Calculated properties

## Cs2CeCl6 [Fm-3m, no. 225]
r2SCAN+rVV10 results
V/N: 32 Å^3/atom
experimental value: Cs2CeCl6 (P-3m1): volume 32.48 Å³/atom (diffraction)

## Sr3SiO5 [P4/ncc], no spin
r2SCAN results
V/N: 14 Å^3/atom
experimental value: Sr3SiO5 (P4/ncc): volume 14.32 Å³/atom (diffraction)

## LiFeF4 [I-4, no. 82]
r2SCAN+U results
V/N: 24 Å^3/atom

## Y2O3 [Pmma, no. 51]
r2SCAN results
V/N: 15 Å^3/atom
experimental value: Y2O3 (Ia-3): volume 14.91 Å³/atom (diffraction)